According to r²SCAN+U, AgNi(SO4)2 (P-1) has a volume per atom of 12 Å³ per atom.

According to r²SCAN+U, Mn2InO5 (Cmcm) has a volume per atom of 12 Å³ per atom.

According to r²SCAN+U, CaMgMnF6 (P-31c) has a volume per atom of 13 Å³ per atom.

At the DFT (r2SCAN) level, YMg3Pt (P2_1/m) shows a volume per atom of 22 Å³ per atom.

According to DFT (r2SCAN), SrSiN2 (Cmce) has a volume per atom of 14 Å³ per atom. In the lab, SrSiN2 (P21/c) shows a volume of 13.71 Å³/atom (150 K, diffraction).

At the DFT (r2SCAN) level, CaSb10O10S6 (C2/c) shows a volume per atom of 21 Å³ per atom. In the lab, CaSb10O10S6 (C2/c) shows a volume of 19.86 Å³/atom (diffraction).

At the r²SCAN+rVV10 level, EuBrCl (Pnma) shows a volume per atom of 26 Å³ per atom.

According to r²SCAN+rVV10, C14H20O3 (P-1) has a volume per atom of 8 Å³ per atom.

According to DFT (r2SCAN), BaLaAl2Ge (Cmcm) has a volume per atom of 28 Å³ per atom.

At the DFT (r2SCAN) level, Y2Ni2Ir (C2/c) shows a volume per atom of 18 Å³ per atom.

According to DFT (r2SCAN), Pr5Ni6In11 (Cmmm) has a volume per atom of 22 Å³ per atom. As measured, it has a volume of 21.25 Å³/atom (diffraction).

At the r²SCAN+rVV10 level, RaGa2SiSe6 (P1) shows a volume per atom of 27 Å³ per atom.